{"formula": "Ba4Ga2Ni2O9", "sg": "Fmmm", "xc": "PBE+U", "lattice constant a [Å]": 7.927, "lattice constant b [Å]": 8.312, "lattice constant c [Å]": 15.96}
{"formula": "Ga2HfMo2Sc", "sg": "Amm2", "case": "+3% uniaxial strain along [010]", "xc": "PBEsol", "calculated band gap [eV]": 0.00}
{"formula": "ClCrP", "case": "atomically thin sheet", "xc": "r2SCAN", "remark": "doubtful", "ionization energy [eV]": 6.69}
{"formula": "GeSe6Sn2", "sg": "P-31m", "case": "+2.4% biaxial strain in the (0001) plane", "xc": "r²SCAN+D3(BJ)", "energy relative to the unstrained cell [meV/atom]": 11.97, "mean in-plane stress, positive in tension [GPa]": 3.076}
{"formula": "PbSb2Sn", "sg": "R3m", "case": "at 2 GPa", "xc": "PBE+D3(BJ)", "lattice constant a [Å]": 4.313, "lattice constant c [Å]": 27.82, "density [g/cm³]": 6.329, "mean distance to the nearest neighbour [Å]": 2.830, "shortest distance from Pb to its first shell of neighbours [Å]": 2.936, "longest distance from Pb to its first shell of neighbours [Å]": 2.936}
{"formula": "GeHfO4", "sg": "P-4m2", "xc": "PBEsol", "volume [Å³/atom]": 10.4, "experiment": "GeHfO4 (I41/a): volume = 10.34 Å³/atom (diffraction)"}
{"formula": "MgS6Zn5", "sg": "Cm", "xc": "B3LYP+D3(BJ)", "calculated band gap [eV]": 3.69}
{"formula": "KBaAu2Al2", "sg": "Cm", "xc": "PET-OMat-S (machine-learned potential)", "formation energy [eV/atom]": -0.34}
{"formula": "Ge5Si4Sn", "sg": "I-4m2", "xc": "PET-OMat-S (machine-learned potential)", "lowest optical phonon at the zone centre (negative if imaginary) [cm⁻¹]": 53.44}
{"formula": "O2Sn", "sg": "C2221", "xc": "PBE", "density [g/cm³]": 3.546, "mean distance to the nearest neighbour [Å]": 1.951, "lattice constant a [Å]": 5.743, "lattice constant b [Å]": 10.05, "lattice constant c [Å]": 9.786, "mean distance from the Sn site to its 4 nearest neighbours [Å]": 1.960, "experiment": "O2Sn (P42/mnm): density = 6.95 g/cm³ (298 K)"}
{"formula": "BeS2SeZn2", "sg": "P3m1", "xc": "PBEsol", "lowest optical phonon at the zone centre (negative if imaginary) [cm⁻¹]": 57.16, "mean electronic relative permittivity": 6.178, "long-wavelength refractive index (mean over directions)": 2.486, "birefringence (extraordinary less ordinary index)": 0.016}
{"formula": "HfNPPb", "case": "atomically thin sheet, +1.5% biaxial strain in its plane", "xc": "PBE", "density of states within about 0.2 eV of the Fermi level [states/eV per atom]": 0.260, "energy relative to the unstrained cell [meV/atom]": 7.064, "mean in-plane stress, positive in tension [N/m]": 2.699}
{"formula": "NbSSe", "case": "atomically thin sheet, +0.75% uniaxial strain in its plane, at right angles to a shortest lattice vector", "xc": "PBE", "density of states within about 0.2 eV of the Fermi level [states/eV per atom]": 0.940, "energy relative to the unstrained cell [meV/atom]": 0.513, "uniaxial stress, positive in tension [N/m]": 0.611}
{"formula": "BiSe2Tl", "sg": "R-3m", "case": "+1% biaxial strain in the (0001) plane", "xc": "SevenNet-l3i5 (machine-learned potential)", "remark": "without LO-TO splitting", "highest zone-center phonon frequency [cm-1]": 136}
{"formula": "Zr2PtAg", "sg": "P4/mmm", "xc": "EAM (force field)", "remark": "doubtful: it relaxed to a cell whose proportions differ from the given one's by over 8%", "elastic constant C44 [GPa]": 62.44, "Poisson's ratio (Hill average)": 0.419}
{"formula": "Ge6Pb2Si3Sn", "sg": "P31m", "case": "-2.4% biaxial strain in the (0001) plane", "xc": "r2SCAN", "calculated band gap [eV]": 0.00}
{"formula": "Pb2Pd", "sg": "I4/mcm", "xc": "r2SCAN", "density of states within about 0.2 eV of the Fermi level [states/eV per atom]": 0.465}
{"formula": "CaMg2Sb2", "sg": "P-3m1", "case": "on the lattice of CaMg2Bi2", "xc": "MACE-MPA-0+D3(BJ) (machine-learned potential)", "shear modulus (Hill average) [GPa]": 23.81, "Young's modulus (Hill average) [GPa]": 58.37, "elastic constant C11 [GPa]": 68.04, "elastic constant C12 [GPa]": 24.65, "elastic constant C13 [GPa]": 17.90, "elastic constant C33 [GPa]": 63.21}
{"formula": "rhombohedral AlBiO3", "sg": "R3c", "case": "-1% biaxial strain in the (0001) plane", "xc": "PBE0@PBE", "calculated smallest direct gap [eV]": 4.973}
{"formula": "NaPAsI", "sg": "P4mm", "xc": "PBEsol", "calculated band gap [eV]": 0.71}
{"formula": "F6FeMnRb2", "sg": "P4/mmm", "xc": "PBE+U", "volume [Å³/atom]": 15.6}
{"formula": "TiPdGe", "sg": "P-62m", "case": "-2% uniaxial strain along [11-20]", "xc": "PBEsol", "volume [Å³/atom]": 15.2, "experiment": "unstrained TiPdGe (P-62m): volume = 15.52 Å³/atom (293 K, diffraction)"}
{"formula": "As2PbSi", "sg": "R3m", "xc": "PBE+D3", "remark": "doubtful: it includes the strain energy of another functional's geometry", "formation energy [eV/atom]": 0.12}
{"formula": "HfS4Ti", "sg": "P-3m1", "case": "+2.4% uniaxial strain along [0001]", "xc": "r²SCAN+rVV10", "volume [Å³/atom]": 21.3}